First-principles data

r²SCAN+rVV10 run on Cu3InI6 (space group P31m) finished: volume = 31.6 A^3/atom
r2SCAN run on AgCuB2S4 (space group No. 82) finished: volume = 15.2 A^3/atom
r2SCAN run on Lu2NiBC2 (space group No. 129) finished: volume = 12.5 A^3/atom
PBE run on Ta-W-Mo compound TaWMo2 (space group No. 225) finished: volume = 16.4 A^3/atom
r²SCAN+U run on Cs2RbGaCl6 (space group P-1), no spin finished: volume = 32.5 A^3/atom
r2SCAN run on scandium zirconium oxide Sc2Zr2O7 (space group No. 8) finished: volume = 11.7 A^3/atom
PBE run on Se (space group No. 166) finished: volume = 25.9 A^3/atom [expt.: Se (P21/c): volume = 29.25 Å³/atom (150 K, diffraction)]
r²SCAN+U run on beryllium iron oxide BeFe2O4 (space group No. 227) finished: volume = 9.4 A^3/atom
r2SCAN run on EuSi(BO3)2 (space group R-3) finished: volume = 10.2 A^3/atom
PBE run on Mg2Si (space group I4/mmm) finished: volume = 19.4 A^3/atom [expt.: Mg2Si (Fm-3m): volume = 21.22 Å³/atom (diffraction)]
r2SCAN run on potassium iridium platinum antimonide KIrPtSb2 (space group No. 129) finished: volume = 25.6 A^3/atom
PBE run on Hf2Ir2Sn (space group P4/mbm) finished: volume = 19.1 A^3/atom
PBE run on V2Pt (space group Cmcm) finished: volume = 14.5 A^3/atom
r2SCAN run on orthorhombic La2TiO5 finished: volume = 15.5 A^3/atom [expt.: volume = 15.47 Å³/atom (diffraction)]
r²SCAN+rVV10 run on CaThN2 (space group I41/amd) finished: volume = 16.6 A^3/atom
r2SCAN run on rubidium tantalum fluoride RbTaF6 (space group No. 132) finished: volume = 18.5 A^3/atom